Calculated properties

Within r2SCAN, BaIrSbF (space group P4/mmm, tetragonal) is found to have a computed E_gap of 0.00 eV. Within HSE06, MgAlSiN3 (space group Cc, monoclinic) is found to have a computed E_gap of 5.53 eV. Within HSEsol, ordered Ba0.5Sr0.25Ca0.25O (space group P-3m1, trigonal) is found to have a computed E_gap of 4.21 eV. BeF2 (space group P61) was studied in HSE06, where its computed E_gap equals 10.38 eV. LuOCl (space group P4/nmm) (no spin) was studied in HSE06+D3, where its computed E_gap equals 6.66 eV. Within HSE06, AgBiTeI2 (space group P3m1, trigonal) is found to have a computed E_gap of 1.03 eV. K3Be2P2F (space group I4/mmm) was studied in r2SCAN+rVV10, where its computed E_gap equals 0.85 eV. TlAu2(CN)3 (space group Cm, monoclinic) was studied in r2SCAN, where its computed E_gap equals 2.62 eV. LaBi3O2Se4 (space group R3m, rhombohedral) was studied in HSE06+D3, where its computed E_gap equals 1.28 eV. ordered Cs0.75Na0.25Pb (space group Cmcm, orthorhombic) was studied in PBE, where its computed E_gap equals 0.49 eV. intermetallic Rb3SrTlSn3 (space group Cmc2_1, orthorhombic) was studied in HSE06, where its computed E_gap equals 0.76 eV. TlAsTeO6 (space group Imma, orthorhombic) was studied in HSE06, where its computed E_gap equals 2.22 eV. Within HSE06, KSi (space group I-43m) is found to have a computed E_gap of 1.74 eV. ordered Hg0.5Cd0.5Te (space group Cmmm, orthorhombic) was studied in r2SCAN+rVV10, where its computed E_gap equals 0.40 eV. MgZn2As2 (magnesium zinc arsenide) (space group P-3m1, trigonal) was studied in HSE06, where its computed E_gap equals 0.70 eV. MgAl2ZrN4 (magnesium aluminum zirconium nitride) (space group I-4, tetragonal) was studied in HSE06, where its computed E_gap equals 4.39 eV. Within HSE06, LiBF4 (space group I4_1/a, tetragonal) is found to have a computed E_gap of 10.53 eV. ZnCN2 (space group I-4m2) was studied in HSE06, where its computed E_gap equals 4.34 eV. When ZnCN2 (I-42d) is measured, the band gap is 4.32 eV (indirect gap). Within HSE06, K2PtBr6 (potassium platinum bromide) (space group P2_1/c, monoclinic) is found to have a computed E_gap of 2.35 eV. Sr3Tm2O6 (strontium thulium oxide) (space group R3, rhombohedral) was studied in HSE06 (remark: 4f levels left out), where its computed E_gap equals 5.03 eV. Within DD-r2SCANH with spin-orbit coupling, CsSnBrCl2 (space group P4/mmm, tetragonal) is found to have a computed E_gap of 0.83 eV. When CsSnBrCl2 (alloy, Pm-3m) is measured, the band gap is 2.42 eV (diffuse reflectance). LiGaS2 (lithium gallium sulfide) (space group I-42d, tetragonal) was studied in r2SCAN+rVV10, where its computed E_gap equals 3.64 eV. Measurements on LiGaS2 (Pna21) find a band gap of 4.15 eV. Within r2SCAN, CdAuF7 (cadmium gold fluoride) (space group P-1, triclinic) is found to have a computed E_gap of 2.17 eV. Within r2SCANh, Ca2Sn2Ge3O12 (space group I4_1/acd, tetragonal) is found to have a computed E_gap of 4.07 eV. Within r2SCAN, Mg3Ni4O8 (magnesium nickel oxide) (space group R-3m, rhombohedral) is found to have a computed E_gap of 0.99 eV. BeSiO3 (space group Pbcm, orthorhombic) was studied in r2SCAN0, where its computed E_gap equals 8.81 eV. Cs3FeSe3 (cesium iron selenide) (space group P-1, triclinic) was studied in r2SCAN+rVV10, where its computed E_gap equals 1.46 eV. Within r2SCAN+U+rVV10, gamma-CrO(OH) (space group Cmc2_1, orthorhombic) is found to have a computed E_gap of 2.64 eV. In experiments on CrO(OH) (phase not stated), the optical gap is 3.0 eV (n-type inner layer of passive film on Cr, pH 8.5 buffer, photocurrent spectroscopy). Be9BO9N (space group Cm, monoclinic) was studied in r2SCAN, where its computed E_gap equals 7.47 eV. intermetallic Li2PtGa (space group F-43m, cubic) was studied in r2SCAN+rVV10, where its computed E_gap equals 0.00 eV. Li2MnFeO4 (lithium manganese iron oxide) (space group P2/m, monoclinic) was studied in r2SCAN+U, where its computed E_gap equals 1.32 eV. Within HSE06, Ag2HgO2 (space group P41212) is found to have a computed E_gap of 1.46 eV.